{"compound": "pyrite-type MgTe₂", "method": "PBE", "average volume per atom [Å3/atom]": 29.9, "measured": "volume 28.89 Å³/atom (diffraction)"}
{"compound": "HfTi2Ni2Si3", "space_group": "Pm", "method": "LDA", "remark": "doubtful: it includes the strain energy of another functional's geometry", "heat of formation [eV per atom]": -0.52}
{"compound": "MgZnPb₂Sb₄", "space_group": "I4̄", "method": "MACE-MPA-0 (machine-learned potential)", "average volume per atom [Å3/atom]": 34.9}
{"compound": "PbZnO₂", "space_group": "P4mm", "method": "r2SCAN", "calculated minimum direct band gap [eV]": 2.118}
{"compound": "Fe₆CoNi", "space_group": "Amm2", "method": "vdW-DF", "remark": "doubtful: it includes the strain energy of another functional's geometry", "heat of formation [eV per atom]": 0.05}
{"compound": "Sc7GaN8", "space_group": "C2/m", "method": "PET-OMat-S (machine-learned potential)", "incompressibility [GPa]": 194}
{"compound": "Sr₃ReH₇", "space_group": "P6₃/mmc", "method": "rVV10", "remark": "doubtful: it includes the strain energy of another functional's geometry", "heat of formation [eV per atom]": -0.45}
{"compound": "ZrV₂", "space_group": "Fd3̄m", "system": "keeping the ZrFe₂ lattice", "method": "SevenNet-0 (machine-learned potential)", "softest optical mode frequency at q = 0 (negative if unstable) [cm⁻¹]": 96.91}
{"compound": "HfSnO₄", "space_group": "Imma", "method": "MACE-MPA-0 (machine-learned potential)", "heat of formation [eV per atom]": -2.49}
{"compound": "LiBiTi₂O₆", "space_group": "R3", "system": "+2% (0001) biaxial strain", "method": "PBEsol", "calculated minimum direct band gap [eV]": 2.800}
{"compound": "Pb₂TiRuO₆", "space_group": "P4/mmm", "method": "PBE", "heat of formation [eV per atom]": -1.59}
{"compound": "ZrRuPBr", "space_group": "Pmm2", "method": "PBE", "ρ [g/cm3]": 5.404, "mean distance to the closest neighbouring atom [Å]": 2.623, "a-axis length [Å]": 3.384, "unit-cell edge length b [Å]": 3.603, "c-axis lattice parameter [Å]": 7.639, "Ru-site bond length averaged over the 4 nearest neighbours [Å]": 2.476}